DFT results

Ba3BiO (space group Pm-3m) (+1% biaxial strain in the (111) plane) was studied in PET-OMat-S (machine-learned potential), where its volume equals 34 Å³ per atom. Hg3Zn3S2Se4 (space group #8) was studied in HSE06, where its calculated smallest direct gap equals 1.113 eV. Within r²SCAN, Mg3CdPbO6 (space group #160) (on the lattice of Mg3CdSnO6) is found to have a density of states within about 0.4 eV of the Fermi level of 0.392 states/eV per atom. Sc2OsAu (space group #123) was studied in LDA, where its formation energy equals -0.7 eV per atom. YLuSi2O7 (space group #5) was studied in MACE-MPA-0 (machine-learned potential) (remark: without LO-TO splitting), where its highest zone-center phonon frequency equals 1039 cm⁻¹. PbO2 (space group #62) was studied in AM05 (remark: doubtful: the average over energy may be far from the value at the Fermi level itself, and can even change the other way), where its density of states within about 0.4 eV of the Fermi level equals 0.556 states/eV per atom. Within rVV10, WO3 (space group #191) is found to have a volume of 11 Å³ per atom. When WO3 (P21/c) is measured, the volume is 13.24 Å³/atom (diffraction). Within PBEsol, Y2C (space group R-3m) is found to have an elastic Debye temperature of 284.6 K. NaNi2In2 (space group C2/m) was studied in HSE06, where its elastic Debye temperature equals 224.1 K. MgLa2SiSe6 (space group #148) was studied in r²SCAN, where its density equals 5.454 g/cm³, its mean distance to the nearest neighbour equals 2.586 Å, its lattice constant a equals 7.242 Å, its lattice constant c equals 16.17 Å and its mean distance from the Se site to its 2 nearest neighbours equals 2.573 Å. ordered InSe1.25S0.75 (space group #8) (Cm order with 33% unlike pairs) was studied in vdW-DF2 (remark: doubtful: it includes the strain energy of another functional's geometry), where its formation energy equals -0.3 eV per atom. Sc3O (space group #167) was studied in SevenNet-l3i5 (machine-learned potential), where its volume equals 18 Å³ per atom. Within r²SCAN, C40 TiSi2 (space group P6222) (+1.5% uniaxial strain along [1-100]) is found to have a mean transverse strain of -0.169 %. Within MACE-MPA-0+D3(BJ) (machine-learned potential), YAgSeTe (space group #166) (remark: without LO-TO splitting) is found to have a highest zone-center phonon frequency of 196 cm⁻¹. Ga5NPAs3 (space group Imm2) was studied in mBJ, where its hole mass (harmonic mean over directions) equals 0.224 m_e. Within PBEsol, Mn4Co5 (space group #139) is found to have a density of states within about 0.2 eV of the Fermi level of 1.380 states/eV per atom, a spin polarisation near the Fermi level of 19.88 % and a largest spin moment on one atom of 2.297 μB. Mg2CdZnTe4 (space group Cm) was studied in GLLB-SC, where its mean electron effective mass equals 0.17 electron masses. Within AM05, VHg (space group #11) is found to have a formation energy of 0.3 eV per atom. CoAu5 (space group #123) (+1.5% biaxial strain in the (001) plane) was studied in PBEsol, where its strain normal to the (001) plane equals -2.427 %. Pb2SnTiO6 (space group Fm-3m) was studied in r²SCAN+rVV10, where its mean electron effective mass equals 0.29 electron masses. Within PBEsol, HgPb4SSe4 (space group #160) is found to have a formation energy of -0.3 eV per atom. Ti4PtNiAl6 (space group #44) (-0.5% biaxial strain in the (001) plane) was studied in mBEEF, where its density of states within about 0.4 eV of the Fermi level equals 0.655 states/eV per atom. CoGe2 (space group C2/m) (+1% biaxial strain in the (001) plane) was studied in HISS, where its density of states within about 0.2 eV of the Fermi level equals 0.327 states/eV per atom. Within PET-OMAD-S (machine-learned potential), Ti4GaC3 MAX phase (-1% biaxial strain in the (0001) plane) is found to have an energy relative to the unstrained cell of 2.873 meV/atom and a mean in-plane stress, positive in tension of -3.953 GPa. Within PBEsol, Zr8OsRu (space group #2) (-1.6% uniaxial strain along [001]) is found to have a density of states within about 0.2 eV of the Fermi level of 1.034 states/eV per atom, an energy relative to the unstrained cell of 2.845 meV/atom and a uniaxial stress, positive in tension of -2.956 GPa. Within r²SCAN, Ga2Al4N3As3 (space group #8) is found to have a mean distance from the N site to its 4 nearest neighbours of 2.043 Å. A sheet of TiSnSSe3 was studied in PBEsol, where its density of states within about 0.2 eV of the Fermi level equals 0.207 states/eV per atom. Ga2Si2O7 (space group #12) was studied in LDA (remark: doubtful: it includes the strain energy of another functional's geometry), where its formation energy equals -2.6 eV per atom. LuInCu2Te4 (space group #10) was studied in r²SCAN, where its density equals 6.967 g/cm³, its mean distance to the nearest neighbour equals 2.678 Å, its lattice constant a equals 7.069 Å, its lattice constant b equals 4.278 Å, its lattice constant c equals 7.335 Å and its β of the conventional cell equals 94.93 °. Within HSE06+D3, MgTe (space group #216) is found to have a density of 3.813 g/cm³, a mean distance to the nearest neighbour of 2.780 Å, a lattice constant a of 6.420 Å and a shortest distance from Mg to another atom of 2.780 Å. In the lab, MgTe (F-43m) shows a = 6.42 Å (zincblende). In the lab, MgTe (wurtzite, P63mc) shows a density of 3.86 g/cm³ (calculated density). Within r²SCANh, ordered RbMg0.5Cd0.5F3 (space group #225) (-1% biaxial strain in the (001) plane) is found to have a calculated band gap of 7.0 eV. Zn2N (space group #136) was studied in PBEsol, where its volume equals 13 Å³ per atom.